Simulation summary

Within r2SCAN meta-GGA, YbMnSi (space group Pnma) is found to have a mean atomic volume of 19.1 Å³ per atom. Experiment gives it a volume of 17.87 Å³/atom (diffraction).